First-principles data

## orthorhombic IrAu5 in Cmmm
SevenNet-0 (machine-learned potential) results
shear modulus (Hill average): 15.91 GPa
Young's modulus (Hill average): 46.15 GPa
Poisson's ratio (Hill average): 0.451
longitudinal speed of sound in a polycrystal: 3.077 km/s
transverse speed of sound in a polycrystal: 0.921 km/s
elastic Debye temperature: 120.7 K

## BaSrHgPb in F-43m
DFT (PBEsol) results
shear modulus (Hill average): 18.79 GPa
Young's modulus (Hill average): 46.86 GPa
elastic constant C11: 51.71 GPa
elastic constant C12: 20.44 GPa
elastic constant C44: 21.24 GPa
Poisson's ratio (Hill average): 0.247

## Al2Si2O7 in Fd-3m
PET-OMat-S (machine-learned potential) results
shear modulus (Hill average): 86.30 GPa
Young's modulus (Hill average): 232.5 GPa
elastic constant C11: 568.1 GPa
elastic constant C12: 96.32 GPa
elastic constant C44: 37.11 GPa
Poisson's ratio (Hill average): 0.347

## Sc4ZrTaCo6 in I4/mmm
SevenNet-0 (machine-learned potential) results
shear modulus (Hill average): 25.88 GPa
Young's modulus (Hill average): 72.76 GPa
elastic constant C11: 175.5 GPa
elastic constant C12: 107.8 GPa
elastic constant C13: 108.4 GPa
elastic constant C33: 159.1 GPa

## MnRh2In4 in P4/mmm
MACE-MPA-0 (machine-learned potential) results
shear modulus (Hill average): 30.84 GPa
Young's modulus (Hill average): 83.39 GPa
elastic constant C11: 155.3 GPa
elastic constant C12: 39.88 GPa
elastic constant C13: 84.75 GPa
elastic constant C33: 116.5 GPa

## trigonal Cu2FeAlO4 in P-31m
MACE-MPA-0 (machine-learned potential) results
shear modulus (Hill average): 55.58 GPa
Young's modulus (Hill average): 143.2 GPa
highest zone-centre vibration of the computed cell: 681.8 cm⁻¹
energy relative to the P-3m1 order: 0.447 meV/atom
Poisson's ratio (Hill average): 0.289
longitudinal speed of sound in a polycrystal: 6.075 km/s

## trigonal Co2BiO6 in P-31m
PET-OMat-S (machine-learned potential) results
shear modulus (Hill average): 72.30 GPa
Young's modulus (Hill average): 181.4 GPa
elastic constant C11: 257.1 GPa
elastic constant C12: 101.2 GPa
elastic constant C13: 75.31 GPa
elastic constant C33: 146.0 GPa

## rhombohedral CaCoPd2Ga4 in R-3m
SevenNet-0 (machine-learned potential) results
shear modulus (Hill average): 15.76 GPa
Young's modulus (Hill average): 44.40 GPa
elastic constant C11: 132.3 GPa
elastic constant C12: 94.44 GPa
elastic constant C13: 56.92 GPa
elastic constant C33: 86.35 GPa

## ferroelectric orthorhombic hafnium dioxide
DFT (r2SCAN) results
shear modulus (Hill average): 123.0 GPa
Young's modulus (Hill average): 313.0 GPa
Poisson's ratio (Hill average): 0.272
longitudinal speed of sound in a polycrystal: 6.087 km/s
transverse speed of sound in a polycrystal: 3.405 km/s
experiment: HfO2 (P21/c): shear modulus = 109.2 GPa (powder, sonic resonance at room temperature); HfO2 (monoclinic, P21/c): Young's modulus = 246 GPa (ceramic, 298 K); HfO2 (phase not stated): Poisson's ratio = 0.25 (bulk value)

## Ca3ZnO in Pm-3m
DFT (PBEsol) results
remark: doubtful
shear modulus (Hill average): 34.52 GPa
Young's modulus (Hill average): 84.53 GPa
elastic constant C11: 85.38 GPa
elastic constant C12: 34.00 GPa
Poisson's ratio (Hill average): 0.224
longitudinal speed of sound in a polycrystal: 5.603 km/s

## La5Y3Sb8 in R-3m
PET-OMAD-S (machine-learned potential) results
shear modulus (Hill average): 17.73 GPa
Young's modulus (Hill average): 47.94 GPa
elastic constant C11: 77.67 GPa
elastic constant C12: 33.98 GPa
elastic constant C13: 48.88 GPa
elastic constant C33: 65.67 GPa

## trigonal RuIrCo in P3m1
PET-OMat-S (machine-learned potential) results
shear modulus (Hill average): 141.5 GPa
Young's modulus (Hill average): 355.7 GPa
elastic constant C11: 466.9 GPa
elastic constant C12: 143.5 GPa
elastic constant C13: 130.3 GPa
elastic constant C33: 453.6 GPa

## orthorhombic SrCaRh2In8 in Pmm2
PET-OMat-S (machine-learned potential) results
shear modulus (Hill average): 27.66 GPa
Young's modulus (Hill average): 71.61 GPa
Poisson's ratio (Hill average): 0.294
longitudinal speed of sound in a polycrystal: 3.641 km/s
transverse speed of sound in a polycrystal: 1.966 km/s
elastic Debye temperature: 225.8 K

## tetragonal MnNi5Ga4 in P4/mmm
MACE-MPA-0 (machine-learned potential) results
shear modulus (Hill average): 30.26 GPa
Young's modulus (Hill average): 85.08 GPa
elastic constant C11: 158.8 GPa
elastic constant C12: 156.7 GPa
elastic constant C13: 135.9 GPa
elastic constant C33: 181.5 GPa

## Ga4Al3N4As3 in Imm2
PET-OMat-S (machine-learned potential) results
shear modulus (Hill average): 53.18 GPa
Young's modulus (Hill average): 137.2 GPa
Poisson's ratio (Hill average): 0.290
Vickers hardness (empirical estimate): 8.030 GPa
longitudinal speed of sound in a polycrystal: 6.063 km/s
transverse speed of sound in a polycrystal: 3.297 km/s

## ZrTiSi2Se2 in P4mm
DFT (PBEsol) results
shear modulus (Hill average): 83.95 GPa
Young's modulus (Hill average): 204.3 GPa
elastic constant C11: 239.9 GPa
elastic constant C12: 78.34 GPa
elastic constant C13: 79.20 GPa
elastic constant C33: 152.9 GPa